First-principles data

Sc₃BIn (R-3m, No. 166) by LDA => theoretical band gap 0.00 eV
TiSn₂S₃Se₃ (R3, No. 146) by r2SCAN+rVV10 => theoretical band gap 0.27 eV
rock-salt tin selenide (Fm-3m, No. 225) by rev-vdW-DF2 => theoretical band gap 0.00 eV [measured: SnSe (orthorhombic, Pnma): band gap 0.9 eV]
WSeTe (P-3m1), sheet, 4 layers by LDA => theoretical band gap 0.61 eV
ordered Cs₀.₂₅K₀.₂₅Na₀.₅ (P4/mmm, No. 123) by SCAN => theoretical band gap 0.00 eV
HfO2, (100) film, about 10 Å thick by LAK => theoretical band gap 4.63 eV
LaTaO₄ (lanthanum tantalate) (C2/c, No. 15), (010)-oriented surface, 5.7 Å thick by PBE0@PBE (remark: doubtful) => theoretical band gap 7.56 eV
CdI2-type magnesium bromide, sheet, number of layers: 3 by PBE+D3 => theoretical band gap 4.77 eV [measured: bulk MgBr2 (P-3m1): band gap 8.2 eV]
hexagonal gallium phosphide(10-10), 9.9 Å thick by HSE06@PBE => theoretical band gap 2.09 eV [measured: GaP (P63mc): band gap 2.19 eV (nanostructure, film, 10 K, photoluminescence excitation)]
GeSb₂SeTe₃ (R3m, No. 160), sheet, number of layers: 2 by LDA (remark: doubtful: so small a gap may close between the k-points) => theoretical band gap 0.02 eV
ω-titanium(11-20), 11.3 Å thick by PW91 => theoretical band gap 0.00 eV [measured: bulk Ti (hexagonal): band gap 0 eV (a metal, no gap)]
Ga2Al3P5 (Cm) by r²SCAN => theoretical band gap 1.91 eV
CsMn₂P₂(101) (I4/mmm, No. 139), 7.4 Å thick by LDA => theoretical band gap 0.00 eV
YSi₂TaO₈ (I-4m2, No. 119) by HSE06@PBE => theoretical band gap 5.32 eV
MnFeCl₄ (C2/m, No. 12), sheet, number of layers: 2 by rev-vdW-DF2 => theoretical band gap 0.00 eV
MgTe (magnesium telluride), (10-10) film, approx. thickness 12 Å, Se instead of the outermost Te by HSE06@PBE => theoretical band gap 3.13 eV